First-principles data

rhombohedral SrNiAuCd (No. 160), (112̄0)-plane biaxial strain: +1.5% by r2SCAN -> softest optical mode frequency at q = 0 (negative if unstable) 69.24 cm-1
2H-CuAlO₂, (101̄0)-plane biaxial strain: +0.8% by MACE-MPA-0 (machine-learned potential) -> softest optical mode frequency at q = 0 (negative if unstable) 76.57 cm-1
Fe3Ge (Pm-3m), -2% uniaxial strain along [111] by r2SCAN -> softest optical mode frequency at q = 0 (negative if unstable) 196.2 cm-1
tetragonal CuInGeO₄ (No. 82) by PBEsol -> softest optical mode frequency at q = 0 (negative if unstable) -39.57 cm-1
B20 NiSi (P213), +2.4% uniaxial strain along [001] by PBEsol -> softest optical mode frequency at q = 0 (negative if unstable) 93.78 cm-1
orthorhombic Ba₃Sn₂O₇ (No. 65) by PBEsol -> softest optical mode frequency at q = 0 (negative if unstable) 22.35 cm-1, mean high-frequency relative permittivity 4.560, orientationally averaged refractive index in the long-wavelength limit 2.135
trigonal ReFePd (No. 156), in the ReFeNi lattice by PBEsol -> softest optical mode frequency at q = 0 (negative if unstable) 102.6 cm-1
tetragonal Zr₂NiAu (No. 99) by SevenNet-0 (machine-learned potential) -> softest optical mode frequency at q = 0 (negative if unstable) 82.40 cm-1
kotulskite (PdTe), (101̄0)-plane biaxial strain: +1.2% by r2SCAN -> softest optical mode frequency at q = 0 (negative if unstable) 70.34 cm-1, dimensionless electron–phonon coupling λ_el-ph 0.800, electron mean free path λ (300 K) 4.357 nm [experimental value: unstrained PdTe (P63/mmc): electron–phonon coupling constant 0.7 (polycrystal, by McMillan's formula, McMillan formula from Tc and a Debye temperature of 200 K)]
orthorhombic Nb₄PdAg (No. 65), in the Zr₄PdAg lattice by MACE-MPA-0 (machine-learned potential) -> softest optical mode frequency at q = 0 (negative if unstable) -63.97 cm-1
orthorhombic KNa₂P (No. 59) by PBEsol -> softest optical mode frequency at q = 0 (negative if unstable) 48.20 cm-1
rhombohedral Cd₂Mg₄S₅Se (No. 160) by r2SCAN -> softest optical mode frequency at q = 0 (negative if unstable) 29.41 cm-1
tetragonal CsMg₂Cd₂P₃ (No. 99) by r2SCAN -> softest optical mode frequency at q = 0 (negative if unstable) 40.10 cm-1, average lattice thermal conductivity at 300 K 1.554 W/mK, phonon thermal conductivity κ_ph in the plane normal to c at 300 K 2.051 W/mK, lattice thermal conductivity in the c direction at 300 K 0.560 W/mK, average lattice thermal conductivity of the isotopically pure crystal at 300 K 1.575 W/mK
tetragonal Zr₂N₂O (No. 139) by LDA -> softest optical mode frequency at q = 0 (negative if unstable) 164.2 cm-1
L12 PtPd3 (Pm-3m), -3% biaxial strain in the (001) plane by r2SCAN -> softest optical mode frequency at q = 0 (negative if unstable) 123.7 cm-1
orthorhombic Sc₂HfSe₄ (No. 65) by r2SCAN -> softest optical mode frequency at q = 0 (negative if unstable) 74.32 cm-1
orthorhombic ordered Hg₀.₇₅Zn₀.₂₅Te (No. 38), pressure: 4 GPa by SOGGA11 -> softest optical mode frequency at q = 0 (negative if unstable) 14.02 cm-1
orthorhombic Si₂Ge₃C (No. 44), (001)-plane biaxial strain: -0.5% by PBEsol -> softest optical mode frequency at q = 0 (negative if unstable) 87.51 cm-1
orthorhombic ZrCuAl₂ (No. 63) by PBEsol -> softest optical mode frequency at q = 0 (negative if unstable) 109.3 cm-1, dimensionless electron–phonon coupling λ_el-ph 0.805, electron mean free path λ (300 K) 2.384 nm
NbPt2 (Immm), +3% uniaxial strain along [010] by optB88-vdW -> softest optical mode frequency at q = 0 (negative if unstable) 90.42 cm-1
orthorhombic ordered Mg₀.₅Cd₀.₅Se₀.₅S₀.₅ (No. 25), (001)-plane biaxial strain: -2.25% by PBEsol -> softest optical mode frequency at q = 0 (negative if unstable) 32.99 cm-1
Li2BaCaP2 (P-3m1) by HSE06 -> softest optical mode frequency at q = 0 (negative if unstable) 83.51 cm-1
tetragonal VGeO₄ (No. 82), -3% axial strain along [001] at fixed cross-section by r2SCAN -> softest optical mode frequency at q = 0 (negative if unstable) 137.5 cm-1
rhombohedral NaAsF₆ (No. 148) by PBEsol -> softest optical mode frequency at q = 0 (negative if unstable) 70.41 cm-1
rhombohedral MnFeO₃ (No. 146) by r2SCAN -> softest optical mode frequency at q = 0 (negative if unstable) 148.2 cm-1
trigonal La₃In₂Ga (No. 164), +1.5% axial strain in the [112̄0] direction by r2SCAN -> softest optical mode frequency at q = 0 (negative if unstable) 58.71 cm-1
hexagonal TaRhCo (No. 194), (0001)-plane biaxial strain: +1.5% by PBEsol -> softest optical mode frequency at q = 0 (negative if unstable) 74.43 cm-1
tetragonal IrNiIn₄ (No. 123), in the IrNiSn₄ lattice by PET-OMat-S (machine-learned potential) -> softest optical mode frequency at q = 0 (negative if unstable) 76.38 cm-1
cubic MgScYAl (No. 216) by LDA -> softest optical mode frequency at q = 0 (negative if unstable) 189.4 cm-1
layered hexagonal MgMoN₂, (101̄0)-plane biaxial strain: +4.5% by HSE06 -> softest optical mode frequency at q = 0 (negative if unstable) 96.55 cm-1
tetragonal In₄GeS₃ (No. 139) by HSE12 -> softest optical mode frequency at q = 0 (negative if unstable) 45.20 cm-1
PbSi5C4Ge2 (P3m1) by PBEsol -> softest optical mode frequency at q = 0 (negative if unstable) 27.06 cm-1